First-principles data

formula & space group & measured & functional & result \\
\hline
Mg1 Pt6 Si1 & P4/mmm, tetragonal & - & OFR2 & volume 14.7 Å³/atom \\
WCuPtNi & I-4m2 & - & DFT-HSE06 & mean density of states in a window of roughly ±0.2 eV centred on EF 0.516 states/eV per atom; Fermi-surface average of vF 3.884 10⁵ m/s \\
wolfram & P6/mmm, hexagonal & W (Im-3m): volume 15.85 Å³/atom (diffraction) & DFT-HSE06 & volume 16.2 Å³/atom \\
Mn2NiAl3 & P4/mmm & - & PBEsol+DMFT & largest lasting magnetic moment of any d shell in the paramagnetic regime 2.203 Bohr magnetons; highest instantaneous on-site magnetic moment of the d electrons 2.718 Bohr magnetons \\